First-principles data

With BEEF-vdW, we obtain for Pd8NbZr3 (No. 12) a density of electronic states g(E) within roughly 0.4 eV on either side of the Fermi level of 0.559 states/eV per atom.

Calculations on Ga (No. 166) with LDA yield a density of electronic states g(E) within roughly 0.4 eV on either side of the Fermi level of 0.263 states/eV per atom.

Calculations on Ni3AgAu2In6 (R-3) with GGA-PBEsol yield a density of electronic states g(E) within roughly 0.4 eV on either side of the Fermi level of 0.459 states/eV per atom, a largest normal-mode wavenumber at the simulation cell's Brillouin-zone center of 228.3 1/cm and an alloy formation enthalpy from the P-3m1 parent compounds NiAuIn2 and NiAgIn2 of 0.755 meV per atom.

Calculations on Ir2Ta2La (No. 69) with HISS yield a density of electronic states g(E) within roughly 0.4 eV on either side of the Fermi level of 0.504 states/eV per atom.

Calculations on Au2AgPt3Ca3Sr3 (No. 5) with AM05 yield a density of electronic states g(E) within roughly 0.4 eV on either side of the Fermi level of 0.386 states/eV per atom and an alloy formation enthalpy from the Amm2 parent compounds SrCaPtAu and SrCaPtAg of -1.373 meV per atom.

With HSE, we obtain for Mg2B2C (C2/m) (remark: doubtful) a density of electronic states g(E) within roughly 0.4 eV on either side of the Fermi level of 0.127 states/eV per atom, a G_VRH of 24.69 GPa, a Hill Young's modulus EH of 66.90 GPa, a largest normal-mode wavenumber at the simulation cell's Brillouin-zone center of 1551 1/cm, a Hill-averaged Poisson ratio of 0.355 and a polycrystalline longitudinal elastic wave velocity vl of 7.292 km s⁻¹.

With r²SCAN, we obtain for ZrTi (P-6m2) (3 + 3 superlattice) a density of electronic states g(E) within roughly 0.4 eV on either side of the Fermi level of 1.178 states/eV per atom, an orientationally averaged unscreened plasma frequency of 3.219 eV, a basal-plane Drude plasma energy ħω_p of 3.599 eV, a bare c-axis plasma frequency ωp,c of 2.276 eV, a (ρλ)_avg over directions of 18.83 10⁻¹⁶ Ω m² and a product of resistivity and electron mean free path in the ab plane of 15.45 10⁻¹⁶ Ω m².

In experiments on Au4V (I4/m), the ordered moment is 1 μB (for V, pulsed-field magnetization). Calculations on Au4V (No. 12) with BEEF-vdW yield a density of electronic states g(E) within roughly 0.4 eV on either side of the Fermi level of 0.715 states/eV per atom and a largest on-site spin moment of 2.255 μB.

Calculations on Ti2NbMo3 (Pm) with SOGGA yield a density of electronic states g(E) within roughly 0.4 eV on either side of the Fermi level of 0.920 states/eV per atom.

With HISS+SOC, we obtain for PtNiAgAl3 (P4mm) a density of electronic states g(E) within roughly 0.4 eV on either side of the Fermi level of 0.238 states/eV per atom.

With GGA-PBEsol, we obtain for TiGe (No. 11) a density of electronic states g(E) within roughly 0.4 eV on either side of the Fermi level of 0.525 states/eV per atom and a largest normal-mode wavenumber at the simulation cell's Brillouin-zone center of 312.2 1/cm.

With PBEsol+SOC, we obtain for VScO3 (No. 161) a density of electronic states g(E) within roughly 0.4 eV on either side of the Fermi level of 0.492 states/eV per atom, a largest on-site spin moment of 1.783 μB and a maximum absolute site-resolved orbital moment m_orb of 0.043 μB.

Calculations on Lu4PdPt3P4 (Fmm2) with r²SCAN yield a density of electronic states g(E) within roughly 0.4 eV on either side of the Fermi level of 0.338 states/eV per atom, a largest normal-mode wavenumber at the simulation cell's Brillouin-zone center of 384.5 1/cm and an alloy formation enthalpy from the P-6m2 parent compounds LuPtP and LuPdP of 0.539 meV per atom.

With GGA-PBEsol, we obtain for 312 MAX phase Ti3C2Ge a density of electronic states g(E) within roughly 0.4 eV on either side of the Fermi level of 0.309 states/eV per atom.

With r²SCAN, we obtain for Ga4Ni3CoGe4 (No. 121) ([110] axis strained uniaxially by -3.6%) a density of electronic states g(E) within roughly 0.4 eV on either side of the Fermi level of 0.448 states/eV per atom, an E_strain of 10.21 meV per atom and a uniaxial tensile stress (negative in compression) of -6.031 GPa.

With GGA-PBEsol, we obtain for Fe2Pd3Zn (P4/mmm) a density of electronic states g(E) within roughly 0.4 eV on either side of the Fermi level of 0.627 states/eV per atom, an electron spin polarization in an energy window around EF of -53.62 % and a largest on-site spin moment of 3.002 μB.